Simulation summary

crystal & symmetry & system & expt. & functional & remark & result \\
\hline
AuAg4Sn & C2/m & - & - & AM05 & - & V/N 17.9 Å³/atom \\
NbMo & Fd-3m & - & - & HSE06 & - & V/N 16.4 Å³/atom \\
Y2Cu3Si & R-3m & - & - & HSE12s & - & V/N 17.4 Å³/atom \\
Ta2Nb3W & Cmmm & - & - & revTPSS & doubtful: it includes the strain energy of another functional's geometry & E_form -0.01 eV per atom \\
Cs2NaLiTe2 & P-4m2 & - & - & PET-OMat-S (machine-learned potential) & - & V/N 39.0 Å³/atom \\
AlN (aluminum nitride) & R3m & under 7.5 GPa pressure & AlN (2H, P63mc) at ambient pressure: band gap = 6.2 eV (300 K) & r²SCAN0 & - & calculated electronic band gap 6.33 eV \\
Hf3TaS6Se2 & C2/m & - & - & rVV10 & - & mean density of states in a window of roughly ±0.4 eV centred on E_F 0.358 states/eV per atom \\
cuprite cuprous oxide & - & under 4 GPa pressure & Cu2O (Pn-3m) at ambient pressure: volume = 12.97 Å³/atom (diffraction) & HISS & - & V/N 12.6 Å³/atom \\
Ti3Mo3Au2 & R32 & - & - & r²SCAN+rVV10 & - & mean density of states in a window of roughly ±0.2 eV centred on E_F 0.949 states/eV per atom \\
Mg2Zn3O5 & R-3m & - & - & PBEsol & - & V/N 9.6 Å³/atom \\
Sc4TiVPt6 & C2/m & - & - & r²SCAN & - & mean density of states in a window of roughly ±0.4 eV centred on E_F 0.648 states/eV per atom; spin polarisation of the electronic states near the Fermi level 6.89 %; largest single-site spin moment (m_max) 2.612 μ_B \\
GaAlNP & P3m1 & -2.25% [11-20] uniaxial strain, lateral dimensions fixed & - & optB88-vdW & - & calculated electronic band gap 0.00 eV \\
ZrSnO4 & Cmmm & - & - & PBEsol & without LO-TO splitting & maximum zone-center phonon frequency (no LO-TO splitting) 744 cm^-1 \\
Ti3Pt4 & I4/mmm & -0.8% uniaxial strain along [100] & - & PBEsol & - & lowest zone-center optical phonon frequency (negative if imaginary) 64.82 cm^-1 \\
La2Rh & R-3m & -0.8% equibiaxial strain in (0001) & - & MS2 & - & mean density of states in a window of roughly ±0.2 eV centred on E_F 1.064 states/eV per atom; average Fermi velocity 3.390 10⁵ m/s \\
Y3NbRu4 & P4/mmm & - & - & PET-OMat-S (machine-learned potential) & without LO-TO splitting & maximum zone-center phonon frequency (no LO-TO splitting) 247 cm^-1 \\
ordered Cd0.5Zn0.5S0.75Te0.25 & R3m & - & - & HSE06 & - & calculated electronic band gap 0.52 eV \\
ordered In0.75Ga0.25Sb & P-43m & - & - & PBEsol & - & lowest zone-center optical phonon frequency (negative if imaginary) 36.52 cm^-1; lattice thermal conductivity (κ_xx + κ_yy + κ_zz)/3 at 300 K 10.01 W/(m·K); average κ_L at 300 K (isotopically pure) 10.06 W/(m·K) \\
Al2PNbO8 & Cmmm & - & - & M06-SX & - & calculated E_g^dir 3.276 eV \\
Cd2Zn5S7 & R3m & - & - & PBEsol & - & elastic constant C13 46.73 GPa; elastic constant C33 136.6 GPa; elastic constant C44 23.02 GPa; Poisson's ratio (Voigt–Reuss–Hill average) 0.330; polycrystalline longitudinal sound velocity 4.936 km/s; shear sound speed (polycrystalline) 2.486 km/s \\
InGeSbTe3 & P3m1 & at the lattice parameters of InGeGaTe3 & - & r²SCAN & - & mean nearest-neighbor separation 2.995 Å; ⟨d_NN⟩ (Sb site, 6-fold coordination) 3.053 Å \\
InPbI2Br & Cm & - & - & r²SCAN & - & average distance from Pb to the nearest atom 2.979 Å \\
FePt2Ni & P4/mmm & -0.75% uniaxial strain along [001] & - & OFR2 & - & V/N 13.2 Å³/atom \\
ordered GaP0.6Sb0.4 & I-4m2 & - & - & r²SCAN+D4 & - & calculated electronic band gap 0.76 eV \\
Rb2CdF4 & I4/mmm & +0.8% biaxial strain in the (001) plane & - & HSE06 & - & calculated electronic band gap 5.94 eV \\
Pt2RhAl & P4/mmm & - & - & HSE06 & - & lowest zone-center optical phonon frequency (negative if imaginary) 96.94 cm^-1 \\
Pd2HfGe2 & I4/mmm & - & - & WC & - & mean density of states in a window of roughly ±0.2 eV centred on E_F 0.523 states/eV per atom \\
Mg4Te3Se & P63mc & - & - & PBEsol & - & E_form -0.91 eV per atom \\
TaCo & Pm-3m & at the lattice parameters of VCo & - & r²SCAN & - & mean nearest-neighbor separation 2.502 Å; ⟨d_NN⟩ (Ta site, 8-fold coordination) 2.502 Å \\
alpha-PbO2-type germanium dioxide & Pbcn & - & GeO2 (crystalline, 4-coordinated Ge, P3121): refractive index = 1.708 (at 589 nm, mean over crystal directions if anisotropic) & HSE06+BSE & - & 589 nm refractive index with excitonic contributions included 2.065 \\
BSe & Fmm2 & - & - & r²SCAN+D3(BJ) & without LO-TO splitting & maximum zone-center phonon frequency (no LO-TO splitting) 1003 cm^-1 \\
MoVFeAl & P4mm & - & - & r²SCAN & doubtful & calculated electronic band gap 0.00 eV \\